Calculations on MoSTe (P-3m1, no. 164) (+1.6% biaxial strain in the (0001) plane) with DFT (LDA) yield a volume of 21.2 A^3/atom.

Calculations on Ni2CuSn (Amm2) (at 6 GPa) with DFT-PBE yield a volume of 13.0 A^3/atom. Experimentally, Ni2CuSn (Fm-3m) at ambient pressure has a volume of 13.05 Å³/atom (diffraction).

With r²SCAN+rVV10, we obtain for ThB12 (thorium dodecaboride) (Fm-3m, no. 225) a volume of 8.4 A^3/atom.

With SevenNet-l3i5 (machine-learned potential), we obtain for TiZrSi2O8 (I-4m2, no. 119) a volume of 10.7 A^3/atom.

With DFT-PBEsol, we obtain for BN (F-43m) (-1.5% uniaxial strain along [111]) a volume of 5.8 A^3/atom. In experiments on unstrained BN (F-43m), the volume is 5.91 Å³/atom (diffraction).

Calculations on Ag2S (Pn-3m) with DFT-PBE yield a volume of 27.3 A^3/atom. In experiments on Ag2S (P21/c), the volume is 18.90 Å³/atom (diffraction).

With PBE+D3(BJ)-ATM, we obtain for ZrPtS4 (P2/m, no. 10) (-0.8% biaxial strain in the (100) plane) a volume of 19.8 A^3/atom.

Calculations on PtPdGeSi (Pm, no. 6) with DFT-PBEsol yield a volume of 15.4 A^3/atom.

Calculations on Zr3Si3N8 (P-6, no. 174) (+1.6% biaxial strain in the (0001) plane) with DFT-PBE yield a volume of 14.2 A^3/atom.

With SevenNet-l3i5+D3(BJ) (machine-learned potential), we obtain for Al4Te2SeS (P3m1, no. 156) a volume of 27.8 A^3/atom.

With r²SCAN+D3(BJ), we obtain for HfZrTa2Te8 (P2/m) (+1.2% uniaxial strain along [010]) a volume of 28.9 A^3/atom.

With MACE-MPA-0 (machine-learned potential), we obtain for rock-salt germanium selenide (-1.5% biaxial strain in the (001) plane) a volume of 22.1 A^3/atom. Experiment gives unstrained GeSe (Pnma) a volume of 22.91 Å³/atom (diffraction).

With r²SCAN+D3(BJ), we obtain for InGaSe2 (R3m) (at 4 GPa) a volume of 24.3 A^3/atom.

With rSCAN, we obtain for TaCuAl10 (R-3, no. 148) (+2% uniaxial strain along [0001]) a volume of 15.8 A^3/atom.

With rev-vdW-DF2, we obtain for B2NSb (P3m1) (at 2 GPa) a volume of 12.4 A^3/atom.

Calculations on TaNb2C3 (P-6m2, no. 187) (+2.4% biaxial strain in the (0001) plane) with DFT-PBEsol yield a volume of 13.4 A^3/atom.

Calculations on PtPdGa2 (P4/mmm, no. 123) with AM05 yield a volume of 14.5 A^3/atom.

Calculations on Ag2PdBr4 (P4/mmm, no. 123) with PET-OMAD-S (machine-learned potential) yield a volume of 24.7 A^3/atom.

With DFT-PBE, we obtain for AlTaO4 (aluminum tantalate) (Cmc21, no. 36) a volume of 12.1 A^3/atom. Experimentally, AlTaO4 (C2/m) has a volume of 11.73 Å³/atom (diffraction).

Calculations on hcp magnesium (+1.5% uniaxial strain along [11-20]) with DFT (LDA) yield a volume of 21.7 A^3/atom. Measurements on unstrained Mg (P63/mmc) find a volume of 23.24 Å³/atom (diffraction).

Calculations on GeBiSbSe4 (I-4m2, no. 119) (at 1.5 GPa) with DFT-PBEsol yield a volume of 25.6 A^3/atom.

With PET-MAD-S 1.6 (machine-learned potential), we obtain for rhombohedral germanium telluride (-0.8% biaxial strain in the (0001) plane) a volume of 27.7 A^3/atom. When unstrained GeTe (Fm-3m) is measured, the volume is 26.81 Å³/atom (diffraction).

With PET-OMat-S (machine-learned potential), we obtain for Hf2PdPtGeSi (Pmm2) a volume of 19.1 A^3/atom.

With DFT-PBE, we obtain for ScAlN2 (Cm, no. 8) a volume of 12.4 A^3/atom.

With DFT (r2SCAN), we obtain for HfNb2N3 (P-3m1, no. 164) (at 2.5 GPa) a volume of 10.9 A^3/atom.

Calculations on WRu3O8 (P2/m, no. 10) with DFT (r2SCAN) yield a volume of 10.7 A^3/atom.

Calculations on ScGaO3 (Cm, no. 8) with CHGNet 0.3.0 (machine-learned potential) yield a volume of 11.6 A^3/atom.

With DFT-PBEsol, we obtain for Hf5Nb3C8 (P4/mmm) (P4/mmm order with 17% unlike pairs) a volume of 11.8 A^3/atom.

With DFT-PBE, we obtain for VMn3N (Pm-3m) a volume of 10.4 A^3/atom.

With RPBE, we obtain for MoGeSi (I4mm, no. 107) a volume of 14.7 A^3/atom.

Calculations on MgZn5O6 (P-3m1, no. 164) (-3% uniaxial strain along [11-20]) with PET-OMAD-S (machine-learned potential) yield a volume of 9.5 A^3/atom.

Calculations on hexagonal Ni2In with DFT-PBE yield a volume of 14.2 A^3/atom. Measurements on it find a volume of 13.56 Å³/atom (diffraction).